DFT results

[PBE+D3(BJ)] ordered WS1.5Te0.5 (space group Pmc21, orthorhombic): lowest optical-branch frequency at the BZ center (negative for an imaginary mode) = 27.09 cm⁻¹, average high-frequency dielectric constant = 12.99, zero-frequency electronic refractive index (directional average) = 3.604
[r2SCAN] carbon dioxide (CO2) (space group P3221, trigonal): lowest optical-branch frequency at the BZ center (negative for an imaginary mode) = 210.1 cm⁻¹
[PBE] hexagonal cesium magnesium chloride (space group P63/mmc, hexagonal), under biaxial strain of -3.6% in the (0001) plane: lowest optical-branch frequency at the BZ center (negative for an imaginary mode) = 34.24 cm⁻¹, average high-frequency dielectric constant = 2.751
[MACE-MPA-0+D3(BJ) (machine-learned potential)] LiAsBr4 (space group C2/m, monoclinic): lowest optical-branch frequency at the BZ center (negative for an imaginary mode) = -32.90 cm⁻¹
[EAM (force field)] WTaCuAl5 (space group P4/mmm, tetragonal): lowest optical-branch frequency at the BZ center (negative for an imaginary mode) = 69.14 cm⁻¹
[PET-OMat-S (machine-learned potential)] ordered CGe2.5Si2.5 (space group P3m1, trigonal): lowest optical-branch frequency at the BZ center (negative for an imaginary mode) = 45.02 cm⁻¹
[PBE] FeAuGa2 (space group P4/mmm): lowest optical-branch frequency at the BZ center (negative for an imaginary mode) = -25.89 cm⁻¹
[PBE] wurtzite AlN (space group P63mc), at 12 GPa: lowest optical-branch frequency at the BZ center (negative for an imaginary mode) = 235.2 cm⁻¹, average high-frequency dielectric constant = 4.458, zero-frequency electronic refractive index (directional average) = 2.111, optical birefringence (extraordinary minus ordinary) = 0.052; vs experiment: AlN (P63mc) at ambient pressure: electronic permittivity 4.6; AlN (wurtzite, P63mc) at ambient pressure: refractive index 2.1 (at 555 nm, 300 K)
[PET-OMat-S (machine-learned potential)] NaNbCl6, sheet: lowest optical-branch frequency at the BZ center (negative for an imaginary mode) = 17.98 cm⁻¹
[PBEsol] tungsten tetraboride (WB4) (space group Immm, orthorhombic), under biaxial strain of +0.75% in the (001) plane: lowest optical-branch frequency at the BZ center (negative for an imaginary mode) = 303.6 cm⁻¹
[PBE+D3(BJ)] indium sulfide (In2S3) (space group R-3m, rhombohedral): lowest optical-branch frequency at the BZ center (negative for an imaginary mode) = -81.13 cm⁻¹
[MACE-MPA-0 (machine-learned potential)] Ca2TiGeO6 (space group R3, rhombohedral): lowest optical-branch frequency at the BZ center (negative for an imaginary mode) = 163.7 cm⁻¹
[PBE] Sr2ZrNbO6 (space group P4/mmm, tetragonal): lowest optical-branch frequency at the BZ center (negative for an imaginary mode) = -133.5 cm⁻¹
[SevenNet-0 (machine-learned potential)] KIF2 (space group R-3m, rhombohedral): lowest optical-branch frequency at the BZ center (negative for an imaginary mode) = 41.33 cm⁻¹
[PBEsol] PbFCl-type BaFBr, +1.2% [110] uniaxial strain: lowest optical-branch frequency at the BZ center (negative for an imaginary mode) = 73.28 cm⁻¹, average high-frequency dielectric constant = 3.369, zero-frequency electronic refractive index (directional average) = 1.835; vs experiment: unstrained BaFBr (P4/nmm): refractive index 1.738 (powder, at 589 nm, in the basal plane, grain immersion in white light)
[GFN1-xTB (tight binding)] ordered Si0.5Ge0.5 (space group P3m1, trigonal), under biaxial strain of +2% in the (10-10) plane: lowest optical-branch frequency at the BZ center (negative for an imaginary mode) = 57.11 cm⁻¹
[PBE] GeTeO4 (space group Cmmm, orthorhombic): lowest optical-branch frequency at the BZ center (negative for an imaginary mode) = -88.44 cm⁻¹
[PBEsol] alpha-silver orthovanadate: lowest optical-branch frequency at the BZ center (negative for an imaginary mode) = 40.94 cm⁻¹
[SevenNet-l3i5 (machine-learned potential)] Hf2Zr2TiS10 (space group R-3m, rhombohedral): lowest optical-branch frequency at the BZ center (negative for an imaginary mode) = 16.19 cm⁻¹
[PET-MAD-S 1.6 (machine-learned potential)] ordered Ti0.5Zr0.5N (space group P4/mmm, tetragonal), external pressure of 4 GPa: lowest optical-branch frequency at the BZ center (negative for an imaginary mode) = 200.0 cm⁻¹
[r2SCAN] silver arsenate (Ag3AsO4) (space group P-43n, cubic): lowest optical-branch frequency at the BZ center (negative for an imaginary mode) = -33.94 cm⁻¹
[SevenNet-l3i5 (machine-learned potential)] HfTi2SiO8 (space group Pmmm, orthorhombic): lowest optical-branch frequency at the BZ center (negative for an imaginary mode) = -174.9 cm⁻¹
[MACE-MPA-0 (machine-learned potential)] AlB2Sb2P (space group P3m1): lowest optical-branch frequency at the BZ center (negative for an imaginary mode) = 11.29 cm⁻¹
[PET-OMat-S (machine-learned potential)] Mg2HgZnS4 (space group Cm): lowest optical-branch frequency at the BZ center (negative for an imaginary mode) = 38.20 cm⁻¹
[PET-OMat-S (machine-learned potential)] HfTi4C2N3 (space group R3m, rhombohedral): lowest optical-branch frequency at the BZ center (negative for an imaginary mode) = 101.2 cm⁻¹
[GFN1-xTB (tight binding)] GeSi3 (space group P3m1), at 2 GPa: lowest optical-branch frequency at the BZ center (negative for an imaginary mode) = 72.12 cm⁻¹
[PET-OMat-S (machine-learned potential)] Mg2Cd2Se3Te (space group Cm, monoclinic): lowest optical-branch frequency at the BZ center (negative for an imaginary mode) = 35.73 cm⁻¹
[MACE-MPA-0 (machine-learned potential)] ordered MnSe0.5Te0.5 (space group P4/mmm, tetragonal) (remark: not the ground state): lowest optical-branch frequency at the BZ center (negative for an imaginary mode) = 31.94 cm⁻¹
[PET-OMat-S (machine-learned potential)] PdHfO3 (space group R-3, rhombohedral): lowest optical-branch frequency at the BZ center (negative for an imaginary mode) = 101.6 cm⁻¹
[LDA] TiSnS4 (space group P-3m1, trigonal), (0001)-plane biaxial strain: +1.6%, cell clamped out of plane: lowest optical-branch frequency at the BZ center (negative for an imaginary mode) = 32.22 cm⁻¹
[PET-OMAD-S (machine-learned potential)] lithium indium oxide (LiInO2) (space group R-3m, rhombohedral), -0.75% [0001] uniaxial strain: lowest optical-branch frequency at the BZ center (negative for an imaginary mode) = 136.3 cm⁻¹
[PBEsol] Cd2ZnS2Se (space group Imm2, orthorhombic), -1.2% [010] uniaxial strain: lowest optical-branch frequency at the BZ center (negative for an imaginary mode) = 52.69 cm⁻¹